| Crystal | Symmetry | System | experimental value | Functional | Remark | Result |
|---|---|---|---|---|---|---|
| orthorhombic magnesium tetraboride (MgB4) | Pnma, No. 62 | - | a = 5.464, b = 4.428, c = 7.472 Å (diffraction, on the paper's own axes) | r2SCAN-L | - | a 5.514 Å; cell length b 4.384 Å; lattice constant c 7.328 Å |
| A15 Cr3Ga | Pm-3n | - | volume = 12.58 Å³/atom (diffraction) | revPBE+D3 | - | V/N 11.6 Å³ per atom |
| SrMgF4 | P21 | - | volume = 13.31 Å³/atom (298 K, diffraction) | optB86b-vdW | - | V/N 13.4 Å³ per atom |
| monoclinic manganese tungstate (MnWO4) | P2/c, No. 13 | - | formation enthalpy = -1305.8 kJ/mol (monoclinic, 298 K) | revPBE+D3 | D3 may have made this false | enthalpy of formation -1.94 eV per atom |
| rock-salt CaTe | Fm-3m | - | optical gap = 4.1 eV | MS2 | - | calculated band-gap energy 1.90 eV |
| olivine cadmium orthogermanate | - | - | volume = 13.54 Å³/atom (diffraction) | BEEF-vdW | - | V/N 14.5 Å³ per atom |
| cristobalite-like boron phosphate | - | - | - | r2SCAN | - | enthalpy of formation -2.48 eV per atom |
| monoclinic Bi7O5F11 | C2, No. 5 | - | band gap = 4.05 eV (UV-vis diffuse reflectance) | optB86b-vdW | - | calculated lowest direct bandgap 3.97 eV |
| hexagonal chromium monohydride | P63/mmc, No. 194 | - | - | r2SCAN+rVV10 | - | C33 207 GPa; C44 115 GPa; C66 105 GPa |
| AgCd2GaS4 | Pmn21 | - | a = 8.139, b = 6.939, c = 6.601 Å (on the paper's own axes) | r2SCAN | - | lattice constant c 6.633 Å |
| rock-salt ytterbium monosulfide | Fm-3m, No. 225 | - | bulk modulus = 72 GPa (298 K) | r2SCAN+D4 | - | bulk modulus K 70 GPa |
| scheelite-type strontium molybdate | - | - | a = 5.36, c = 11.94 Å (scheelite) | r2SCAN | - | a 5.412 Å; lattice constant c 11.982 Å |
| Fe2P-type Pd2Ge | - | - | - | vdW-DF-cx | - | total magnetic moment per atom 0.00 μ_B/atom |
| trigonal manganese(II) bromide (MnBr2) | P-3m1, No. 164 | - | - | r2SCAN+D4 | in its own antiferromagnetic order | total magnetic moment per atom 0.00 μ_B/atom |
| monoclinic SnGeS3 | P21/c, No. 14 | r2SCAN+rVV10 optimized structure | band gap = 2.23 eV | r2SCANh | - | calculated lowest direct bandgap 2.39 eV |
| β-gallium oxide | C2/m, No. 12 | - | bulk modulus = 202 GPa (β) | BEEF-vdW | - | bulk modulus K 150 GPa |
| monoclinic gold(III) chloride (AuCl3) | P21/c, No. 14 | - | formation enthalpy = -117.6 kJ/mol, or -0.3047 eV/atom (298.15 K) | r2SCAN | - | enthalpy of formation -0.41 eV per atom |
| rock-salt rubidium chloride | - | - | volume = 35.60 Å³/atom (diffraction) | vdW-DF3-opt2 | - | V/N 34.9 Å³ per atom |
| orthorhombic strontium tetraborate (SrB4O7) | Pmn21, No. 31 | - | volume = 8.37 Å³/atom (diffraction) | PET-OMATPES (a learned potential that was trained on r2SCAN), at its own relaxed structure and not DFT's | - | V/N 8.4 Å³ per atom |
| rock-salt chromium nitride | Fm-3m, No. 225 | r²SCAN-relaxed geometry | - | HSE06 | - | calculated band-gap energy 1.49 eV |
| cubic boron antimonide | - | - | - | LDA | - | enthalpy of formation 0.36 eV per atom |
| diopside (calcium magnesium metasilicate) | - | - | static permittivity = 8.6 (diopside) | revPBE+D3 | - | low-frequency dielectric constant 8.4 |
| double perovskite Ba2MgWO6 | Fm-3m | - | highest zone-centre phonon = 817 cm⁻¹ (ordered perovskite, nu1 mode of WO6 octahedron, Raman) | PET-OMat, harmonic, on a structure that the potential relaxed and DFT didn't | without LO-TO splitting | highest-frequency Γ mode without LO–TO splitting 779 cm⁻¹ |
| WTe2 | Pmn21 | - | a = 3.496, b = 6.282, c = 14.073 Å (orthorhombic Td, earlier experimental lattice parameter, on the paper's own axes) | r2SCANh | - | a 3.499 Å; cell length b 6.294 Å; lattice constant c 15.130 Å |